ordered KTe0.5S1.5 (space group Cc, #9) / HISS / theoretical E_gap 3.5 eV
Sn2GePb5 (space group Cmm2, #35) / HSEsol+SOC / theoretical E_gap 0.0 eV
In2AlN3 (space group I-4m2), -0.75% biaxial strain in the (001) plane / M06-HF / theoretical E_gap 7.8 eV
Zn2CuTi3 (space group P4/mmm, #123) / AM05 / theoretical E_gap 0.0 eV
Mo2H (space group C2/m, #12), with the lattice vectors of V2H / N12 / theoretical E_gap 0.0 eV
HfZrBa2O6 (space group Fm-3m, #225) / HSE / theoretical E_gap 4.9 eV
GaPd2Mg (space group Cmcm, #63) / HSE / theoretical E_gap 0.0 eV
Ni2CuIn (space group I-4m2) / HSE / theoretical E_gap 0.0 eV
rhombohedral sulfur / LDA / theoretical E_gap 1.7 eV [experimental value: S (Fddd): band gap = 2.65 eV (direct)]
rock-salt zinc oxide / HSE06+D3(BJ) / theoretical E_gap 2.9 eV [experimental value: ZnO (hexagonal): band gap = 3.3 eV (4 K, direct)]
tellurium trioxide (space group R-3c, #167), at 2 GPa / GGA-PBEsol / theoretical E_gap 1.4 eV [experimental value: TeO3 (VF3-type rhombohedral (phase I, beta-TeO3), R-3c) at ambient pressure: band gap = 3.25 eV (powder)]
CdSc3C (space group Pm-3m) / GGA-PBEsol / theoretical E_gap 0.0 eV